Q: What does DFT-HSE06 give for ScCa2BiO6 (No. 146) (+3.38% shear strain between [0001] and [11-20])?
A: The computed lowest direct bandgap is 3.933 eV.

Q: What does MACE-MPA-0 (machine-learned potential) give for VNi2 (No. 63) (on the lattice of NbNi2)?
A: The largest normal-mode wavenumber at the simulation cell's Brillouin-zone center is 193.8 cm-1.

Q: What does rVV10 give for BaSeSO6 (No. 146) (remark: doubtful)?
A: The mh* (harmonic average over directions) is 2.064 m₀.

In experiments on ScVO4 (I41/amd), the optical gap is 3.49 eV (77 K, lowest band of the luminescence excitation spectrum).
Task: estimate the DFT-HSE06 result for scheelite-type scandium vanadate (No. 88).
Answer: computed lowest direct bandgap 4.117 eV

Q: What does DFT-r2SCAN give for K4ZnSb2 (No. 166) (+2% biaxial strain in the (10-10) plane, other dimensions held) (remark: doubtful)?
A: The mean high-frequency relative permittivity is 4.674 and the long-wavelength refractive index n∞ averaged over polarisation directions is 2.162.

Task: estimate the LDA+U result for ZrVBr6 (No. 162).
Answer: net spin moment 0.00 μB per atom

Task: estimate the DFT-r2SCAN result for NbNiGe (No. 139).
Answer: electronic density of states near the Fermi level (within about 0.2 eV) 0.690 states/eV per atom, ħω_p (directional average) 3.048 eV, bare in-plane plasma frequency ωp,ab 2.673 eV, ħω_p,c 3.684 eV, orientationally averaged ρλ figure of merit 16.08 10⁻¹⁶ Ω m² and ab-plane ρ × λ 20.26 10⁻¹⁶ Ω m²

Q: What does DFT-PBEsol give for MgBe2Se3 (No. 9)?
A: The static dielectric constant is 8.2.